* CdSn3Ta2O9 (Cm): r2SCAN D_calc 7.47 g/cm³, energy above the convex hull of competing phases 96 meV atom⁻¹, atomisation energy per atom 5.57 eV per atom
* tetradymite (Bi2Te2S), temperature: 600, bands: hse06, doping: 20: Boltzmann transport at a constant relaxation time (r²SCAN's bands fitted to HSE06's, with spin-orbit coupling) Seebeck coefficient at 600 K and an electron concentration of 10²⁰ cm⁻³ in the constant relaxation time approximation -67 μV/K, electron conductivity effective mass m*c (n = 10²⁰ cm⁻³, T = 600 K) 0.24 mₑ, complexity factor Nv*K* at an electron doping level of 10²⁰ cm⁻³ and T = 600 K 1.0, doping-optimized n-type power factor at 600 K for a 10 fs scattering time 6.1 μW/(cm K²), (S²σ)_max for electron doping along the highest-PF axis (CRTA, τ = 10 fs, T = 600 K) 9.2 μW/(cm K²), n-type power factor anisotropy at 600 K (best-axis peak over worst-axis value at the same doping) 74.3
* barium zirconium oxide Ba4ZrO6 (R-3c): r2SCAN D_calc 6.05 g/cm³, energy above the convex hull of competing phases 53 meV atom⁻¹, atomisation energy per atom 5.91 eV per atom
* Cd(C6H6PO2)Cl·H2O (C2/c): r²SCAN+rVV10 D_calc 2.39 g/cm³, energy above the convex hull of competing phases 132 meV atom⁻¹, atomisation energy per atom 4.59 eV per atom
* NdScTe3 (Pnma): HSE06 (remark: 4f levels left out) computed minimum direct energy gap 0.42 eV
* Pr-Cu-Al compound Pr2Cu5Al5 (Pmmm): r2SCAN E_form -0.46 eV per atom
* ordered ZnTe0.8S0.2 (P3m1): HSE06 with spin-orbit coupling where it matters, averaged at 300 K, over all directions avg. mh* at the HSE06 level 0.34 mₑ
* Ti2CN (R-3m): phonons alone in r²SCAN, at 300 K electron MFP at 300 K (r²SCAN, incl. SOC correction if any) 7.0 nm, phonon-limited electrical resistivity at 300 K 12.98 micro-ohm cm
* tin antimonide Sn3Sb4 (R-3m): r²SCAN+rVV10 shear modulus 30 GPa, elastic modulus 73 GPa
* Hf7B4C4 (Immm): r2SCAN E_form -1.01 eV per atom
* Ag2CdSiS4 (Pmn21): HSE06 computed energy gap 2.21 eV [measured: band gap 2.56 eV (powder, diffuse reflectance)]
* Ca-Cu compound CaCu2 (Fd-3m): r2SCAN mean atomic volume 17.2 Å³/atom